Calculated properties

- IGZO (space group R3m), -0.5% biaxial strain in the (10-10) plane: DFT (r2SCAN) volume 11.7 Å³ per atom
- Ba3GeS5 (space group P-43m): PBEsol+D3 volume 31.0 Å³ per atom [experiment: Ba3GeS5 (Pnma): volume 27.49 Å³/atom (296 K, diffraction)]
- InZnY2 (space group P4/mmm), -1.2% uniaxial strain along [001]: MS0 volume 24.3 Å³ per atom
- GaLaOSe2 (space group Pbcm): MACE-MPA-0 (machine-learned potential) volume 20.7 Å³ per atom